Computed values

Experiment gives C28H30O2S2 (P-1) a volume of 9.95 Å³/atom (293 K, diffraction).
Task: estimate the r2SCAN+D3(BJ) result for C28H30O2S2 in #2.
Answer: mean atomic volume 9.3 Å^3/atom

When unstrained TiIr (P4/mmm) is measured, the volume is 15.21 Å³/atom (diffraction).
Task: estimate the HSE06 result for tetragonal TiIr (under uniaxial strain of -0.8% in the [110] direction).
Answer: mean atomic volume 14.7 Å^3/atom

Q: What does r2SCAN give for delafossite CuGaO2 in R-3m (+3.38% shear strain between [1-100] and [0001])?
A: The strain energy E_s is 1.218 meV atom⁻¹ and the shear stress is 1.038 GPa.

Task: estimate the vdW-DF2 result for Sn2Pb5Si in Pmm2.
Answer: mean atomic volume 43.6 Å^3/atom

Q: What does MACE-MPA-0 (machine-learned potential) give for Ru3Co2Ni5 in #166?
A: The mean atomic volume is 12.2 Å^3/atom.

Q: What does r2SCAN give for AgFe2SbTe4 in I-42m (remark: not the ground state; doubtful: two programs disagree under PBEsol)?
A: The mean atomic volume is 31.3 Å^3/atom.

Task: estimate the r2SCAN result for Ba2Ni2Sn in #15.
Answer: mean distance d_avg of the 10 nearest atoms from the Ni site 3.108 Å

Task: estimate the r2SCAN result for Si3CGe2 in #115.
Answer: length of lattice vector a 3.618 Å, c lattice constant 15.64 Å, calculated density 3.918 g/cc and ⟨d_NN⟩ 2.191 Å

Task: estimate the PBEsol result for FePt2Zn in P4/mmm (+1.2% biaxial strain in the (001) plane).
Answer: mean atomic volume 13.8 Å^3/atom

Task: estimate the r2SCAN result for Ti6O in P-31m (-3.6% biaxial strain in the (11-20) plane).
Answer: density of states within about 0.2 eV of the Fermi energy 0.743 states/eV per atom and average in-plane normal stress (+ tensile, − compressive) -9.913 GPa

Task: estimate the WC result for YRu in #221.
Answer: ΔE_f -0.26 eV per atom

Q: What does PBEsol give for ZrSe in #189?
A: The ΔE_f is -1.08 eV per atom.

Task: estimate the r2SCAN+D3(BJ) result for C32H34N2O2Se2 in #2 (remark: doubtful).
Answer: c lattice constant 15.96 Å

Q: What does r2SCAN give for Zr2TiPt4Si4 in #71 (under uniaxial strain of +2.4% in the [010] direction)?
A: The distance from Si to its farthest first-shell neighbor is 2.970 Å and the strain averaged over the two transverse directions is -0.662 %.

Task: estimate the LDA result for PdNi2 in #164 ((0001) in-plane biaxial strain of +1.5%).
Answer: density of states within about 0.2 eV of the Fermi energy 1.744 states/eV per atom, ⟨v_F⟩ 2.458 10⁵ m/s, spin polarization ratio near the Fermi energy -75.69 %, highest spin magnetic moment among all atomic sites 0.731 Bohr magnetons, magneto-crystalline anisotropy energy per atom (positive values indicate an easy axis) 0.126 meV atom⁻¹ and E_MCA/V (easy axis positive) 1.647 MJ/m³

Q: What does PBEsol give for CuSbTe2 (copper antimony ditelluride) in #38?
A: The ΔE_f is 0.01 eV per atom.